Calculated properties

With HSE06@PBE, we obtain for ordered Rb0.5Li0.5TaO3 in R32 (cell parameters taken from KLiTa2O6) a theoretical bandgap of 4.26 eV.
Calculations on SrZrO3 in P4mm with PBE0@PBE yield a theoretical bandgap of 5.95 eV.
With PBE, we obtain for Li3P in Fm-3m a theoretical bandgap of 1.52 eV.
With HSE06, we obtain for ordered Ga0.25Al0.75N in P-43m a theoretical bandgap of 4.60 eV. When Ga0.25Al0.75N (alloy, wurtzite, P63mc) is measured, the band gap is 5.25 eV (film, 300 K, deep-UV photoluminescence).
With PBE, we obtain for LuYAl2O6 in R32 a theoretical bandgap of 5.27 eV.
With HSE06, we obtain for Li2MnN2 in P-3m1 (+1.5% [1-100] uniaxial strain, lateral dimensions fixed) a theoretical bandgap of 1.79 eV.
Calculations on a freestanding sheet of ordered W0.5Mo0.5S1.25Se0.75 with HSE06@PBE yield a theoretical bandgap of 2.12 eV.
Calculations on ordered W0.25Mo0.75S1.5Se0.5 in P3m1 ((0001) plane strained biaxially by +3%) with GFN1-xTB (tight binding) (remark: doubtful: it relaxed to a cell whose proportions differ from the given one's by over 8%) yield a theoretical bandgap of 0.00 eV.
Calculations on CuAu-ordered Ga0.5Al0.5N (+3% [001] uniaxial strain, lateral dimensions fixed) with GW (G0W0 from PBE) yield a theoretical bandgap of 3.79 eV.
With GW (G0W0 from PBE), we obtain for Au2BiGaO4 in P-3m1 a theoretical bandgap of 1.13 eV.
Calculations on CdPTe3 in C2/m with PBE+D3(BJ) yield a theoretical bandgap of 0.30 eV.
Calculations on ordered CdS0.25Se0.25Te0.5 in Pm (uniaxially strained by -0.5% along [010]) with HSE06 yield a theoretical bandgap of 0.68 eV.
Calculations on ScBiGa2O6 in R3 (cell parameters taken from YBiGa2O6) with BLYP yield a theoretical bandgap of 2.16 eV.
Calculations on BiSb3Se3Te3 in R3m (4.5 GPa) with LAK yield a theoretical bandgap of 0.00 eV.
With r²SCAN+D3(BJ), we obtain for ordered InSe0.75S0.25 in R3m a theoretical bandgap of 0.62 eV.
With revPBE, we obtain for diamond-cubic Ge (remark: doubtful: so small a gap may close between the k-points) a theoretical bandgap of 0.07 eV.
With PBE+D3(BJ), we obtain for HfZrI4Cl4 in P2 a theoretical bandgap of 1.91 eV.
With GW (G0W0 from PBEsol), we obtain for HfSiO4 in Cmmm a theoretical bandgap of 3.68 eV. In the lab, HfSiO4 (amorphous) shows a band gap of 6.0 eV.
With PBE, we obtain for TiWO5 in Pm a theoretical bandgap of 0.00 eV.
Calculations on Mo6Cu7 in R-3m ((0001) plane strained biaxially by +2%) with LDA yield a theoretical bandgap of 0.00 eV.
With r²SCAN+rVV10, we obtain for Ta2VC3 in Immm ((001) plane strained biaxially by +2.4%, remaining dimensions unchanged) a theoretical bandgap of 0.00 eV.
With PBEsol, we obtain for TiV2NbO8 in Pmmm (5 GPa) a theoretical bandgap of 0.00 eV.
With B3PW91, we obtain for AlBN2 in P-6m2 a theoretical bandgap of 3.88 eV.
With PBEsol, we obtain for Li2ZrWO6 in R3 a theoretical bandgap of 3.25 eV.
With PBE0, we obtain for ordered Cd0.5Zn0.5SiO3 in R3 a theoretical bandgap of 5.61 eV.
With GW (G0W0 from LDA), we obtain for cubic SrSnO3 in Pm-3m a theoretical bandgap of 2.62 eV. Experimentally, SrSnO3 (Pnma) has a band gap of 4.0 eV (approximate value).
With HSE06, we obtain for SnZnS2 in R-3m (+3% uniaxial strain along [0001]) a theoretical bandgap of 1.89 eV.
With HSE06@PBE, we obtain for Hf2ZrS6 in P-3m1 (uniaxially strained by +1.5% along [1-100]) a theoretical bandgap of 1.70 eV.
Calculations on Sc2InN3 in C2/m ((001) plane strained biaxially by -2.4%) with LDA yield a theoretical bandgap of 0.61 eV.
Calculations on ordered GaP0.75As0.25 in P-4m2 ((001) plane strained biaxially by -0.8%) with GW (G0W0 from PBEsol) yield a theoretical bandgap of 1.77 eV. In the lab, GaP0.75As0.25 (alloy, F-43m) shows a band gap of 2.12 eV (300 K, indirect, single-crystal epitaxial film, optical measurement).
Calculations on RuO4 in C2/c (8 GPa) with HSE06@PBE yield a theoretical bandgap of 3.25 eV.
With WC, we obtain for ordered BaZr0.5Ti0.5O3 in P4/mmm (uniaxially strained by +1.6% along [110]) a theoretical bandgap of 1.76 eV. Experiment gives unstrained BaZr0.5Ti0.5O3 (alloy, Pm-3m) a band gap of 3.3 eV (diffuse reflectance).